WC run on InSnTe2 (P4/mmm), +1% biaxial strain in the (001) plane finished: calculated E_gap = 0.00 eV
GGA-PBEsol run on CdHgZn2Se4 (P3m1, trigonal), same cell size and shape as CdHgZn2S4 finished: calculated E_gap = 0.43 eV
GW (G0W0 from PBEsol) run on boron nitride (P-6m2, hexagonal) finished: calculated E_gap = 5.96 eV; vs measured: optical gap 6.04 eV (deep-UV cryogenic micro-photoluminescence of the exciton)
TPSS run on MgPtAgGa (F-43m, cubic) finished: calculated E_gap = 0.00 eV
r2SCAN+rVV10 run on bismuth (P4/nmm, tetragonal) (remark: doubtful) finished: calculated E_gap = 0.00 eV; vs measured: Bi (phase not stated): band gap 0.8 eV (monolayer, planar honeycomb bonded to SiC(0001), topologically nontrivial gap)
GGA-PBE run on CsInCl2 (Cmcm), +1.5% shear strain between [100] and [001] finished: calculated E_gap = 1.96 eV
r²SCAN run on YScInN3 (Cm, monoclinic), strained +4.5% in shear between [001] and [010] finished: calculated E_gap = 1.32 eV
HSE06@PBE run on InGaO3 (R-3, rhombohedral), -4.5% uniaxial deformation along [11-20] finished: calculated E_gap = 3.00 eV; vs measured: unstrained InGaO3 (β-Ga2O3 type, C2/m): band gap 3.3 eV (approximate)
optB88-vdW run on GaAlO3 (R3c), at 2.5 GPa finished: calculated E_gap = 4.05 eV; vs measured: GaAlO3 (alloy, R-3c): band gap 6.45 eV (film, XPS energy-loss onset)
GGA-PBEsol run on LaY2TiO6 (P3m1, trigonal) finished: calculated E_gap = 0.00 eV
HSE06 run on alpha-lead(II) oxide (P4/nmm, tetragonal), -1% isotropic strain within the (001) plane finished: calculated E_gap = 1.92 eV; vs measured: unstrained PbO (α-PbO litharge, tetragonal, P4/nmm): band gap 1.92 eV
LDA run on CuPt-type InAlP2, +1.5% uniaxial deformation along [11-20] finished: calculated E_gap = 1.15 eV; vs measured: Al0.5In0.5P (alloy, F-43m): smallest direct gap 2.69 eV (film, 5 K)
HSE06 run on TiSnSe4 (P3m1, trigonal), ordering with P3m1 symmetry, 0% of pairs unlike finished: calculated E_gap = 0.72 eV
GGA-PBE run on Mg2SnSiN4 (I-4, tetragonal) finished: calculated E_gap = 2.16 eV
HSE06 run on LiAgCSe3 (Cc, monoclinic), under 6 GPa finished: calculated E_gap = 1.40 eV
HSE06@PBE run on MgZnW2O8 (P2, monoclinic) finished: calculated E_gap = 4.96 eV